At the HSEsol level, B2 CoAl in Pm-3m (+4.5% shear strain between [001] and [110]) shows a lowest zone-centre optic mode frequency (negative when imaginary) of 316.9 cm-1.

At the DFT-HSE06 level, Ga2LaSc in P4/mmm shows a density of states within about 0.2 eV of the Fermi energy of 0.448 states/eV per atom, an avg. Fermi velocity v_F of 5.019 10⁵ m/s, a polycrystalline shear modulus in the Voigt-Reuss-Hill approximation of 39.08 GPa, a Hill-averaged Young's modulus of 98.21 GPa, a C11 of 89.38 GPa and a C12 of 58.55 GPa.

At the DFT-r2SCAN level, Ba2BeN2 in I4/mmm (+0.75% uniaxial strain along [100]) (remark: without LO-TO splitting) shows a highest Γ-point phonon frequency of 1191 cm-1.

At the r2SCAN+D3(BJ) level, Ba3In2WO9 in P-3m1 shows a formation enthalpy of -2.66 eV atom⁻¹.

According to OFR2, ordered Mg0.25Cd0.75S in C2/m (on the lattice of MgCd3Se4) has a computed minimum vertical band gap of 1.203 eV.

At the rVV10 level, MoSe3TaTe in P3m1 shows a density of states within about 0.2 eV of the Fermi energy of 0.518 states/eV per atom, a polycrystalline shear modulus in the Voigt-Reuss-Hill approximation of 24.98 GPa, a Hill-averaged Young's modulus of 63.49 GPa, a C11 of 139.1 GPa, a C12 of 40.35 GPa and a C13 of 14.21 GPa.

According to DFT-r2SCAN, Co6MnSi4V in C2/m (on the lattice of MnVCo6Ga4) has a density of states within about 0.4 eV of the Fermi energy of 0.323 states/eV per atom, a spin polarisation in the vicinity of the Fermi level of 81.31 % and a maximum local spin moment of 3.545 μ_B.

At the DFT-PBEsol level, δ-gallium oxide shows a volume per atom of 10.0 A^3/atom. In the lab, Ga2O3 (C2/m) shows a volume of 10.44 Å³/atom (273 K, diffraction).

At the DFT-PBEsol level, BaNiF6 (barium hexafluoronickelate(IV)) in R-3 shows a static dielectric constant of 11.2.

At the SevenNet-l3i5+D3(BJ) (machine-learned potential) level, SICl in P1 shows a lowest zone-centre optic mode frequency (negative when imaginary) of 35.95 cm-1.

At the DFT-PBEsol level, As4Ga4InP in R3m (+0.75% biaxial strain in the (0001) plane) shows an E_strain of 1.193 meV per atom and a ⟨σ_∥⟩ (tension positive) of 1.084 GPa.

At the DFT-HSE06 level, Au8HfW in Cmmm shows a density of states within about 0.2 eV of the Fermi energy of 0.372 states/eV per atom.

According to PET-OMat-S (machine-learned potential), AgInMg2Se4 in I-42m (-0.75% biaxial strain in the (100) plane) has an E_strain of 0.399 meV per atom and a ⟨σ_∥⟩ (tension positive) of -0.310 GPa.

At the DFT-HSE06 level, CuScSe2 in P-42_1m shows a computed bandgap energy of 1.61 eV.

At the rVV10 level, C2O3Sb in C2/m (remark: doubtful: it relaxed to a cell whose proportions differ from the given one's by over 8%) shows a directionally averaged hole effective mass (harmonic mean) of 0.652 m_e, a polycrystalline shear modulus in the Voigt-Reuss-Hill approximation of 21.10 GPa, a Hill-averaged Young's modulus of 54.26 GPa, a maximum zone-centre vibrational frequency of the computational cell of 1737 cm-1 and a Hill-averaged Poisson ratio of 0.286.

According to DFT-HSE06, Li3PS4 (lithium thiophosphate) in P-43m has a formation enthalpy of -0.99 eV atom⁻¹.